Calculated properties

Q: What does BLYP give for LiNO3 in #167?
A: The formation energy is -0.91 eV per atom.
As measured, LiNO3 (R-3c) has a formation enthalpy of -115.47 kcal/mol, or -1.0015 eV/atom (298 K).

Q: What does DFT (PBEsol) give for Pb$_3$Bi(PO$_4$)$_3$ in Cc, #9?
A: The formation energy is -1.96 eV per atom.

Task: estimate the DFT (PBE) result for cubic CaTiO3 in Pm-3m.
Answer: formation energy -3.08 eV per atom
In the lab, CaTiO3 (β) shows a formation enthalpy of -1660.6 kJ/mol (298 K).

Q: What does optB86b-vdW give for matlockite-type bismuth oxychloride?
A: The formation energy is -1.46 eV per atom.
As measured, BiOCl (P4/nmm) has a formation enthalpy of -366.9 kJ/mol, or -1.268 eV/atom (298.15 K).

Task: estimate the HSE06+D3 result for LaRh in Cmcm.
Answer: formation energy -0.88 eV per atom
As measured, LaRh (Cmcm) has a formation enthalpy of -113 kJ/mol (298 K, high temperature calorimetry).

Task: estimate the r2SCANh result for L12 PtCu$_3$.
Answer: formation energy -0.18 eV per atom
Experimentally, PtCu3 (Pm-3m) has a formation enthalpy of -43.19 kJ/mol (powder, direct synthesis calorimetry).

Task: estimate the SCAN result for AlN (aluminum nitride).
Answer: formation energy -1.67 eV per atom
When it is measured, the formation enthalpy is -318 kJ/mol (hexagonal, 298 K).

Q: What does MS2 give for rutile GeO2 in P42/mnm?
A: The formation energy is -1.76 eV per atom.
When it is measured, the formation enthalpy is -580.1 kJ/mol (298.15 K).

Task: estimate the DFT (PBEsol) result for Hg$_2$SO$_4$ (mercurous sulfate) in P2/c, #13.
Answer: formation energy -1.01 eV per atom
In the lab, Hg2SO4 (P2/c) shows a formation enthalpy of -741.99 kJ/mol, or -1.0986 eV/atom (298 K).

Task: estimate the PET-OMATPES (a learned potential that was trained on r2SCAN), at its own relaxed structure and not DFT's result for LiF (lithium fluoride).
Answer: formation energy -3.22 eV per atom
When LiF (Fm-3m) is measured, the formation enthalpy is -147.45 kcal/mol (single crystal, 298.15 K).

Task: estimate the LAK result for CeNi$_2$Al$_3$ in P6/mmm, #191.
Answer: formation energy -0.59 eV per atom

Q: What does DFT (PBEsol) give for W$_{18}$O$_{49}$ (violet tungsten oxide) in P2/m, #10?
A: The formation energy is -2.21 eV per atom.
When it is measured, the formation enthalpy is -13800 kJ/mol (monoclinic).